First-principles data

Ga1 Gd1 Pd1 [Pnma] by DFT-PBE => cell volume per atom 20 A^3/atom
Al1 Cu2 Ga1 Se4 [I$\bar{4}$2m] by DFT (r2SCAN) => cell volume per atom 22 A^3/atom
Ag2 Bi1 Nb1 O6 [R3] by DFT (r2SCAN) => cell volume per atom 14 A^3/atom
Ac1 Lu1 O3 [Imma] by hybrid DFT (HSE06) => cell volume per atom 15 A^3/atom
NbSeI3 [C2/c] by r²SCAN+D4 => cell volume per atom 35 A^3/atom
Nb6PtAu [Pm-3] by DFT (r2SCAN) => cell volume per atom 18 A^3/atom
Co1 Mn1 N4 Si2 [C2] by DFT (r2SCAN) => cell volume per atom 10 A^3/atom
KEuSiS4 [P21] by DFT-PBE => cell volume per atom 27 A^3/atom [measured: volume = 24.64 Å³/atom (170 K, diffraction)]
Ge1 K1 La1 Se4 [P2$_{1}$] by r²SCAN+rVV10 => cell volume per atom 29 A^3/atom
Co1 Fe1 Ge1 Rh1 [F$\bar{4}$3m] by DFT (r2SCAN) => cell volume per atom 13 A^3/atom
Br6 Pd1 S2 [P$\bar{1}$] by r²SCAN+rVV10 => cell volume per atom 28 A^3/atom
Al2 Ta1 [P6$_{3}$/mmc] by DFT (r2SCAN) => cell volume per atom 16 A^3/atom
Mo1 Ni4 Pd4 [I4/mmm] by DFT-PBE => cell volume per atom 13 A^3/atom
YNi2B3 [I4/mmm] by DFT (r2SCAN) => cell volume per atom 11 A^3/atom
Tl$_{2}$Te$_{3}$ (dithallium tritelluride) [C2/c] by HSEsol => cell volume per atom 32 A^3/atom [measured: Tl2Te3 (Cc): volume = 32.91 Å³/atom (diffraction)]
Mn2P [Cmcm] by DFT (r2SCAN) => cell volume per atom 13 A^3/atom [measured: Mn2P (P-62m): volume = 12.26 Å³/atom (diffraction)]